DFT results

rhombohedral TiBiSc2O6 (No. 146) by revPBE -> largest spin moment on one atom 0.189 μB
hexagonal AuAg (No. 187) by PET-OMat-S (machine-learned potential) -> energy relative to the CuPt type structure 2.93 meV/atom
orthorhombic Nb4V2Si5 (No. 72) by PBE -> net magnetic moment 0.0 μB/atom
rhombohedral Lu4Ti3O12 (No. 148), (0001) plane strained biaxially by -2% by r2SCAN -> lattice constant a 5.273 Å, lattice constant c 25.93 Å, density 8.263 g/cm³, mean distance to the nearest neighbour 1.976 Å, shortest distance from Ti to its first shell of neighbours 1.910 Å, longest distance from Ti to its first shell of neighbours 1.993 Å
MgGeN2 (R3m), -1.6% biaxial strain in the (0001) plane by BLYP -> theoretical smallest direct gap 0.516 eV; vs experimental value: MgGeN2 (Pna21): band gap 4.28 eV (film, optical transmittance)
Ta3SnO6 (P63/mcm) by MACE-MPA-0 (machine-learned potential) -> volume 14 Å³/atom
monoclinic Fe2PtNi (No. 10) by PBEsol -> net magnetic moment 1.6 μB/atom
trigonal Cd5ZnSe6 (No. 164) by PET-OMAD-S (machine-learned potential) -> volume 22 Å³/atom
orthorhombic TaNb3C2N2 (No. 25), (001) plane strained biaxially by +1.5% by r2SCAN -> volume 11 Å³/atom
HfSeTe, sheet by PBE -> formation energy -1.1 eV/atom
tetragonal Pb2HfNbO6 (No. 123), (110) plane strained biaxially by +1.2% by PBEsol -> volume 14 Å³/atom
triclinic CdVAsO6 (No. 2) by r2SCAN (remark: doubtful) -> mean electron effective mass 2.83 m_e